DFT-PBE predicts that MgZnO₂(100) surface (space group C2/m) (d_slab = 12.9 Å) has a calculated Eg (direct) of 2.280 eV. As measured, MgZnO2 (alloy, P63mc) has a band gap of 4.5 eV (film).
HSE06@PBE predicts that the (110) surface of zinc-blende InP (space group F-43m) (8.3 Å film) has a calculated Eg (direct) of 1.971 eV. As measured, bulk InP (F-43m) has a band gap of 1.35 eV (300 K).
HSE06@PBE predicts that anatase hafnium(IV) oxide(100) surface (space group I4₁/amd) (d_slab = 6.0 Å) has a calculated Eg (direct) of 6.074 eV. When bulk HfO2 (monoclinic, P21/c) is measured, the smallest direct gap is 5.61 eV (powder, 300 K, diffuse reflectance).
DFT-HSE06 predicts that SnGeO₄ (space group P4̄2₁m) has a calculated Eg (direct) of 2.469 eV.